## tetragonal ZrBa₂S₄ (space group #138)
r2SCAN+rVV10 results
mean atomic volume: 27.7 Å³ per atom

## orthorhombic AgLa₃O (space group #63)
r2SCAN results
mean atomic volume: 25.8 Å³ per atom

## tetragonal AuPt₂Mn (space group #123)
r2SCAN results
mean atomic volume: 15.6 Å³ per atom

## orthorhombic VMnNaO₄ (space group #62)
r2SCAN+U results
mean atomic volume: 12.4 Å³ per atom
experimental value: volume 12.49 Å³/atom (293 K, diffraction)